Computed values

PET-OMat-S (machine-learned potential) gives Ti2NbCu12 (I4/m) a Debye temperature from elastic wave velocities of 311.4 K. PBEsol gives Hf2Nb2C3 (C2/m) a Debye temperature from elastic wave velocities of 522.4 K. PET-OMat-S (machine-learned potential) predicts that zirconium tungstate (C2/m) has a Debye temperature from elastic wave velocities of 276.0 K. Experimentally, ZrW2O8 (P213) has a Debye temperature of 311 K (calorimetric, low-temperature heat capacity). PBEsol predicts that NaAlSe2 (C2/m) has a Debye temperature from elastic wave velocities of 155.8 K.